At the r²SCAN+rVV10 level, rhombohedral KGdO2 (space group R-3m, #166) shows a formation energy of -2.97 eV per atom.

At the r²SCANh level, ilmenite sodium bismuthate shows a calculated band gap of 2.57 eV. In experiments on it, the band gap is 2.6 eV.

At the r2SCAN level, B2 iron monosilicide shows an energy of the cheapest swap of two unlike atoms of 3.96 eV.

At the r2SCAN level, cubic uranium trioxide (space group Pm-3m, #221) shows a formation energy of -3.22 eV per atom. Measurements on it find a formation enthalpy of -1209 kJ/mol, or -3.133 eV/atom (δ, 298.15 K).